Computed values

FeGa2Ge (P42/mnm) was studied in r²SCAN, where its volume equals 16 Å³ per atom. CaPt₃P₂F₂ (C2/m) was studied in r²SCAN, where its volume equals 17 Å³ per atom. Within r²SCAN, Y9Si46 (P321) (no spin) is found to have a volume of 20 Å³ per atom. Ca3C3Te (Cmcm) was studied in r²SCAN+rVV10, where its volume equals 23 Å³ per atom. Within r²SCAN, GdZrO4 (P1) is found to have a volume of 13 Å³ per atom. Within r²SCAN+U, AuCrTiMoO₆ (Pmn2₁) is found to have a volume of 13 Å³ per atom. Within r²SCAN, V₄N₅ (I4/m) is found to have a volume of 9 Å³ per atom. Within r²SCAN, NdZr₃Ta₂ (Cmcm) is found to have a volume of 23 Å³ per atom. When LaCrO3 (Pnma) is measured, the volume is 11.71 Å³/atom (diffraction). Within r²SCAN+U, orthorhombic lanthanum chromium oxide is found to have a volume of 12 Å³ per atom. Be₂P (Fm3̄m) was studied in r²SCAN, where its volume equals 12 Å³ per atom. Within r²SCAN, Ir₄CuIn₄ (Imm2) is found to have a volume of 18 Å³ per atom. Within SCAN, antimony nitride (SbN) (Pca2₁) is found to have a volume of 21 Å³ per atom. Within r²SCAN, Li3Be2(PO4)F4 (R3) is found to have a volume of 10 Å³ per atom. In experiments on CoPt (P4/mmm), the volume is 13.34 Å³/atom (diffraction). Bh CoPt (P-6m2) was studied in r²SCAN, where its volume equals 13 Å³ per atom. Within r²SCAN, Li₂IrTeSe₅ (P1̄) is found to have a volume of 22 Å³ per atom. Within r²SCAN, NbF (Cmmm) is found to have a volume of 15 Å³ per atom. Within r²SCAN+rVV10, AgAuO·H₂O (P1) is found to have a volume of 11 Å³ per atom. Within r²SCAN, SmAgUO₅ (P1̄) is found to have a volume of 15 Å³ per atom. Within r²SCAN, Zr₂TiC₃ (P3̄m1) is found to have a volume of 12 Å³ per atom. Within r²SCAN+U, GaAlTiO₅ (P2/c) (treated as non-magnetic) is found to have a volume of 10 Å³ per atom. Within r²SCAN, AgMgF₄ (Cc) is found to have a volume of 13 Å³ per atom. VMn₃Co₈Si₄ (Pm3̄m) was studied in r²SCAN, where its volume equals 11 Å³ per atom. TlCd5O(OH)6F5 (Pm) was studied in r²SCAN+rVV10, where its volume equals 11 Å³ per atom. Experiment gives FeF3 (R-3c) a volume of 12.98 Å³/atom (diffraction). Within HSE06, rhombohedral FeF3 (R-3c) is found to have a volume of 14 Å³ per atom. Within r²SCAN, Cr₂Th₃N₆ (I4/mmm) is found to have a volume of 13 Å³ per atom. Within r²SCAN, FePtAl₂ (Fm3̄m) is found to have a volume of 13 Å³ per atom. Mn₂₂SnB₆ (Fm3̄m) was studied in r²SCAN, where its volume equals 11 Å³ per atom. Within r²SCAN+U, LiNi₂O₄ (Imma) is found to have a volume of 9 Å³ per atom. Within r²SCAN+U+rVV10, LaVF7 (P212121) is found to have a volume of 15 Å³ per atom. Within r²SCAN, CaAl2S4 (P2/c) is found to have a volume of 20 Å³ per atom. Within r²SCAN+rVV10, RuWO₄N (P4₂/ncm) is found to have a volume of 11 Å³ per atom. Within r²SCAN+rVV10, Sc4Ge4NO2F27 (P1) is found to have a volume of 14 Å³ per atom.